First-principles data

1. GaMo₄Se₈ (space group F4̄3m): r²SCAN ρ_calc 6.69 g/cc, E_hull (compound itself excluded from the hull) 15 meV/atom, E_coh per atom 4.21 eV atom⁻¹
2. MgBe8Cd7Si16As32 (space group I-4), (102) surface: r²SCAN surface energy 0.76 J m-2
3. Bi2GeTe4 (space group R3m): r2SCAN+rVV10 net magnetic moment μ 0.00 μB per atom
4. Pt₄AlGe₃ (space group Pm): r²SCAN net magnetic moment μ 0.00 μB per atom
5. ε-Hf₃N₂, compare: mixture: RPBE RPBE equilibrium volume 14.31 A^3/atom, E_form (GGA-RPBE) -1.260 eV atom⁻¹
6. chalcopyrite CuInTe₂: an optimally tuned hybrid with spin-orbit coupling calculated band gap E_g 0.89 eV [experiment: band gap = 1.06 eV]
7. Bi(N₃)₃ (space group P1̄): G0W0 with spin-orbit coupling calculated band gap E_g 3.35 eV
8. AuSc₃O₆ (space group P1̄), (110) face: r2SCAN+rVV10 ionization potential 6.71 eV
9. MnSn₂O₆ (space group P4₂/mnm), start: r²SCAN: spin-polarised G₀W₀@r2SCAN (with r2SCAN+U's spin-orbit coupling added) spin–orbit-corrected G₀W₀(r²SCAN) bandgap 2.98 eV, CBM spin splitting (G0W0+SOC, r²SCAN starting point) 0.31 eV, E(lowest empty d) − E_CBM (G₀W₀/r²SCAN + SOC) 0.00 eV
10. Sr₃BiN (space group P6₃/mmc): HSE06 calculated band gap E_g 0.84 eV [experiment: Sr3BiN (Pm-3m): band gap = 0.89 eV (powder, diffuse reflectance)]
11. Sr₂PO₃N (space group Pnma): an estimate of Ce³⁺'s light (r2SCAN+U ΔSCF and a learned potential's force constants) estimated Stokes shift for trivalent cerium 0.40 eV, estimated FWHM of each of the two Ce³⁺ emission bands at 300 K 252 meV
12. CaHgCd₂ (space group Cmcm), (110) face: r²SCAN E_vac − E_F 3.23 eV
13. Cd2ZnO3 (space group Cmc21), (010) surface: r²SCAN surface energy 0.96 J m-2
14. Ta₁₈AlGe₁₁ (space group C2), (311̄) face: r²SCAN surface energy 1.82 J m-2
15. HfTiN (space group P4/nmm), (001) face, slab: large: RPBE H adsorption energy (RPBE) -0.692 eV
16. MgMnAlO₄ (space group Imma), neutral vacancy on the O sublattice: r2SCAN with the RPA's correction O vacancy formation energy with RPA correction 4.79 eV
17. Al2SbAs (space group P-4m2): r2SCAN+rVV10 ρ_calc 4.03 g/cc, E_hull (compound itself excluded from the hull) 37 meV/atom, E_coh per atom 3.72 eV atom⁻¹
18. YTaRu₂ (space group Fm3̄m), (110) face: r²SCAN E_vac − E_F 3.77 eV
19. Li₃Ni₄SbO₈ (space group C2/m), neutral vacancy on the O sublattice: r2SCAN+U total magnetic moment change ΔM upon vacancy formation 0.00 μ_B
20. Ba₁₅Zr₄Ti₁₂SnO₄₈ (space group Cm), no spin: HSE06 volume 13.4 A^3/atom
21. Y₃Pt₂Ga₉ (space group Immm): r²SCAN ρ_calc 8.33 g/cc, E_hull (compound itself excluded from the hull) 11 meV/atom, E_coh per atom 4.28 eV atom⁻¹, DOS at the Fermi level 0.28 per eV per atom
22. Sc₂Pt₃Si₂ (space group Pbam), (100) face: r²SCAN E_vac − E_F 4.04 eV
23. DyPd7Au4 (space group P-1): r²SCAN incompressibility 158 GPa
24. CaLa2Te4 (space group I-42d): the study of doping limits (r2SCAN+rVV10, against HSE06's band edges) n-type doping limit below the CBM -0.18 eV, VBM-referenced Fermi energy at the hole-doping limit 1.06 eV, lower of the n-type and p-type doping limits -0.18 eV